Simulation summary

Within DFT-PBE, TaS₄ (P4/mcc) is found to have a crystallographic density D_x of 5.357 g/cm3, a ⟨d_NN⟩ of 2.292 Å, an a-axis lattice constant of 5.562 Å, a c-axis length of 6.195 Å and an average distance from the S site to its 5 nearest neighbors of 2.625 Å.
Within DFT (r2SCAN), In₃AlB₂P₆ (Cm) (remark: doubtful: it includes the strain energy of another functional's geometry) is found to have a heat of formation of -0.13 eV per atom.
Within DFT-PBE, NbZrGe₂O₈ (I-4m2) (remark: doubtful: it includes the strain energy of another functional's geometry) is found to have a heat of formation of -2.17 eV per atom.
Within DFT-PBE, cadmium(II) sulfide (P6₃/mmc) (+3% biaxial strain in the (11-20) plane) is found to have an a-axis lattice constant of 3.939 Å, a c-axis length of 6.667 Å, a crystallographic density D_x of 5.526 g/cm3, a ⟨d_NN⟩ of 2.755 Å, a min. Cd–1NN distance of 2.755 Å and a longest center-to-vertex distance in the Cd coordination polyhedron of 2.867 Å. In the lab, unstrained CdS (P63mc) shows a density of 4.82 g/cm³ (300 K).
Within DFT (r2SCAN), CdGaS2Cl (P2/m) is found to have a theoretical VBM–CBM gap of 1.09 eV.
titanium mononitride (+0.5% uniaxial strain along [001]) was studied in MEAM (force field), where its lowest optical-branch frequency at the BZ center (negative for an imaginary mode) equals 440.3 cm^-1.
Within HSE06@PBE, h-boron nitride (+1.5% biaxial strain in the (0001) plane) is found to have a theoretical minimum direct band gap of 4.729 eV. As measured, BN (hexagonal (h-BN), P63/mmc) has a smallest direct gap of 6.45 eV (film, doped, 300 K, photocurrent excitation spectroscopy).
LaPd₂Ga₃ (P6/mmm) (+2.4% biaxial strain in the (10-10) plane) was studied in CHGNet 0.3.0 (machine-learned potential), where its elastic strain energy equals 2.933 meV atom⁻¹ and its mean in-plane stress (negative in compression) equals 1.281 GPa.
zinc blende SiGe (F-43m) (+0.75% biaxial strain in the (001) plane) was studied in PET-MAD-S 1.6 (machine-learned potential), where its volume per atom equals 21.6 A^3/atom.
antifluorite dimagnesium germanide was studied in MS2 (remark: without LO-TO splitting), where its ω_max(Γ) equals 255 cm^-1.
Within PET-OMat-S (machine-learned potential), Mg₄ReN₄ (P-43m) is found to have a volume per atom of 12.8 A^3/atom.
LaBiLu₂O₆ (P-3m1) was studied in SevenNet-0 (machine-learned potential) (remark: without LO-TO splitting), where its ω_max(Γ) equals 557 cm^-1.
Within DFT-PBEsol, Mo₃Co (Pm-3n) is found to have a crystallographic density D_x of 10.24 g/cm3, a ⟨d_NN⟩ of 2.484 Å, an a-axis lattice constant of 4.826 Å and an average distance from the Co site to its 12 nearest neighbors of 2.698 Å.
Within DFT (LDA), PbZn₄SeTe₄ (R3m) (remark: doubtful: the gap is so narrow that the bands may be inverted) is found to have a hole effective mass (harmonic mean over directions) of 0.314 m0.
Within MACE-MPA-0 (machine-learned potential), WC-type niobium mononitride (P-6m2) (at 9 GPa) is found to have a volume per atom of 10.7 A^3/atom. Experimentally, NbN (P-6m2) at ambient pressure has a volume of 10.44 Å³/atom (diffraction).
FeCo₂Ni₂ (I4/mmm) was studied in MACE-MPA-0 (machine-learned potential), where its heat of formation equals 0.01 eV per atom.
ScVPSb (P6₃mc) (+3.38% shear strain between [0001] and [11-20]) was studied in revPBE (remark: doubtful), where its D(E) averaged from about 0.2 eV below to about 0.2 eV above E_F equals 0.333 states/eV per atom.
NbTa (Cmmm) was studied in DFT-PBE, where its volume per atom equals 18.2 A^3/atom.
TaNbO5 (C2/m) (-3.6% uniaxial strain along [010], other dimensions held) was studied in DFT-PBEsol (remark: doubtful), where its hole effective mass (harmonic mean over directions) equals 1.751 m0.
HfTiSi₂ (Pmc2₁) (+3% biaxial strain in the (001) plane) was studied in vdW-DF, where its D(E) averaged from about 0.4 eV below to about 0.4 eV above E_F equals 0.354 states/eV per atom.
PbC₃ (P-4m2) (on the lattice of GeC3) was studied in rev-vdW-DF2, where its elastic constant C33 equals 705.5 GPa, its elastic constant C44 equals 157.1 GPa, its Poisson's ratio (Voigt–Reuss–Hill average) equals 0.358, its longitudinal wave speed c_L in a polycrystal equals 7.324 km s⁻¹, its shear sound speed (polycrystalline) equals 3.446 km s⁻¹ and its Debye temperature Θ_D from the average sound velocity equals 560.4 K.
Within HSE06@PBE, CsInPb₂F₆ (R3) is found to have a theoretical VBM–CBM gap of 4.53 eV.
Within MACE-MPA-0 (machine-learned potential), MgZnO2 (R-3m) (-1% uniaxial strain along [11-20]) is found to have a lowest optical-branch frequency at the BZ center (negative for an imaginary mode) of 102.7 cm^-1.
Ba2TiPbO6 (P4/mmm) was studied in DFT-PBEsol, where its heat of formation equals -2.46 eV per atom.